First-principles data

compound  symmetry  case  theory  remark  result  lab value
ReWMo2P4I4  Pm, no. 6  -  r²SCAN  -  density of states N(E) averaged over approximately EF ± 0.4 eV 0.514 states/eV per atom  -
HfSnS4  C2/m, no. 12  two-dimensional (2D) nanosheet, 1 layer  PBE+D3(BJ)  -  cleavage energy Ecl 0.3 J m-2  -
(110)-oriented cubic Heusler Mn3Ga surface  -  4.0 Å film  r²SCAN  not the ground state; doubtful  DOS spin polarization near EF 3.99 %; maximum spin magnetic moment on a single atom 3.278 μB  -
Ga2Al2PN3  Fmm2, no. 42  -  HSE06@PBE  -  theoretical direct gap Eg,dir 2.098 eV  -
HfTaS2Te2  -  two-dimensional (2D) nanosheet  GGA-PBEsol  -  workfunction 4.7 eV  -
Rb3Bi  P63/mmc, no. 194  -  revPBE+D3(BJ)  doubtful  density of states N(E) averaged over approximately EF ± 0.2 eV 0.073 states/eV per atom  -
zinc-blende ZnS  F-43m, no. 216  -  BLYP  -  volume 22 A^3/atom  volume = 19.84 Å³/atom (diffraction)
NbSiC2  P3m1, no. 156  -  AM05  -  density of states N(E) averaged over approximately EF ± 0.4 eV 0.357 states/eV per atom  -
CdMgZn2O4  Pm, no. 6  -  r²SCAN  -  hole effective mass (harmonic mean over directions) 0.722 m0  -
MgZnO2  Cmmm, no. 65  neutral vacant Mg site, 32-atom cell, from the pure elements  SevenNet-0 (machine-learned potential)  -  E_form 7.6 eV  -
Sn  -  thin (100)-oriented layer, about 9 Å thick, with Al for the outermost Sn  GGA-PBEsol  -  workfunction 4.1 eV  -
Sc2GaAlO6  R3, no. 146  neutral vacant Al site, 40-atom cell  LAK  -  total spin magnetic moment of the cell 3 μB; maximum spin magnetic moment on a single atom 0.521 μB  -